Crystal & Symmetry & System & Theory & Remark & Result & measured \\
\hline
anatase hafnium dioxide & - & +1% strain applied along the [001] axis & BEEF-vdW & - & calculated lowest direct bandgap 4.779 eV & unstrained HfO2 (monoclinic, P21/c): smallest direct gap = 5.61 eV (powder, 300 K, diffuse reflectance) \\
platinum disulphide & P6$_3$mc & - & r²SCAN+D3(BJ) & - & highest phonon frequency at q = 0 for the cell used in the calculation 348.5 cm⁻¹ & - \\
Ti$_4$Co$_2$Al$_5$Ga & I4/mmm & - & r2SCAN & - & calculated energy band gap 0.00 eV & - \\
dimanganese boride & I4/mcm & - & PBEsol & - & volume per atom 8.5 Å3/atom & volume = 9.29 Å³/atom (diffraction) \\
PtPdIn & C2/m & +3.6% shear deformation between [010] and [001] & r2SCAN & without LO-TO splitting & highest phonon wavenumber at q = 0 (without LO–TO splitting) 187 cm⁻¹ & - \\
AgHg2AlTe4 & I-42m & at 6 GPa & GW (G0W0 from r²SCAN) & - & calculated energy band gap 1.35 eV & - \\
BaTiP$_2$S$_8$ & P$\bar{3}$ & - & HSE06 & - & formation energy from the elements -0.89 eV per atom & - \\
BaPbS2 & R-3m & - & PET-MAD-S 1.6+D3(BJ) (machine-learned potential) & - & volume per atom 29.3 Å3/atom & - \\
palladium diselenide & P2$_1$/c & -1% biaxial strain parallel to (001) & r²SCAN+rVV10 & - & energy relative to the unstrained structure 1.015 meV per atom; average in-plane stress (σ$_{xx}$ + σ$_{yy}$)/2 (tensile > 0) -0.722 GPa & - \\
CdSnSb2 & I-42d & -1.2% biaxial strain in the (100) plane & PET-MAD-S 1.6+D3(BJ) (machine-learned potential) & - & volume per atom 33.9 Å3/atom & - \\
CsMgBeBr$_5$ & P1 & - & PBEsol & - & Debye temperature Θ$_D$ from the average sound velocity 111.8 K & - \\
As2 Eu1 I1 O4 & P4/mmm & - & LDA+U & - & average DOS within approximately ±0.2 eV of the Fermi level 0.047 states/eV per atom; spin polarization near the Fermi level 1.56 %; largest single-site spin moment (m$_{max}$) 5.957 μ_B & - \\